Simulation summary

At the MS2 level, TaO (Fm-3m, no. 225) shows an average volume per atom of 11.1 Å^3/atom. As measured, it has a volume of 10.50 Å³/atom (diffraction). According to HSE, YSH (P63/mmc, no. 194) (under biaxial strain of -1% in the (11-20) plane) has an average volume per atom of 14.8 Å^3/atom. According to HSE, SrAgAl2Si (Imm2, no. 44) has an average volume per atom of 20.9 Å^3/atom. At the HSE level, Cu2TlBSe4 (I-4, no. 82) shows an average volume per atom of 21.2 Å^3/atom. At the PBEsol+U level, SrLaPd2Sb2 (P-3m1, no. 164) shows an average volume per atom of 25.6 Å^3/atom. According to PET-OMat-S (machine-learned potential), Mn2P (I4/mcm, no. 140) has an average volume per atom of 11.0 Å^3/atom. Experimentally, Mn2P (P-62m) has a volume of 12.26 Å³/atom (diffraction). According to PET-OMat-S (machine-learned potential), Nb3Ti3Ge2Si (P-62m, no. 189) has an average volume per atom of 16.4 Å^3/atom. According to HSE03, Ni8Sn (I4/mmm) (remark: doubtful: it relaxed to a cell whose proportions differ from the given one's by over 8%) has an average volume per atom of 12.0 Å^3/atom. At the r²SCAN level, B2PAs (P-4m2, no. 115) shows an average volume per atom of 12.6 Å^3/atom. According to PET-OMat-S (machine-learned potential), Rb3TlCl4 (I4/mmm, no. 139) (under biaxial strain of +1.5% in the (100) plane) has an average volume per atom of 37.7 Å^3/atom. At the r2SCAN+D3(BJ) level, LiNbO3-type ZnSnO3 (R3c) shows an average volume per atom of 11.1 Å^3/atom. At the PET-OMAD-S (machine-learned potential) level, Tl2ZrCl4IBr (Cm, no. 8) shows an average volume per atom of 30.5 Å^3/atom. According to r²SCAN, LaRuSi (P4/nmm, no. 129) has an average volume per atom of 21.6 Å^3/atom. In the lab, LaRuSi (P4/nmm) shows a volume of 20.92 Å³/atom (diffraction). At the GGA-PBEsol level, HfAuGa (F-43m, no. 216) (under biaxial strain of +1% in the (001) plane) shows an average volume per atom of 20.0 Å^3/atom. At the r²SCAN level, Sr2CdMoO6 (I4/m) shows an average volume per atom of 13.6 Å^3/atom. At the r²SCAN level, Ti3WAl4 (C2/m) shows an average volume per atom of 15.7 Å^3/atom. According to optB88-vdW, HfVB2 (Amm2, no. 38) has an average volume per atom of 11.1 Å^3/atom. At the N12-SX level, CsVOCl4 (C2, no. 5) shows an average volume per atom of 28.4 Å^3/atom. At the r²SCAN level, LaZn2HgSi (Fmm2, no. 42) shows an average volume per atom of 20.3 Å^3/atom. At the PET-OMAD-S (machine-learned potential) level, Zn7Se2S4Te (Cm, no. 8) shows an average volume per atom of 21.2 Å^3/atom. According to r2SCAN+rVV10, NbWS4 (P2/m, no. 10) has an average volume per atom of 18.6 Å^3/atom. According to GGA-PBEsol, Ti2MnRu (Fm-3m, no. 225) has an average volume per atom of 13.5 Å^3/atom. At the r²SCAN level, NaAg3TiS4 (P-43m, no. 215) (remark: doubtful: two programs disagree under PBEsol) shows an average volume per atom of 24.2 Å^3/atom. According to r2SCAN+rVV10, AlNbO4 (I41md, no. 109) has an average volume per atom of 10.3 Å^3/atom.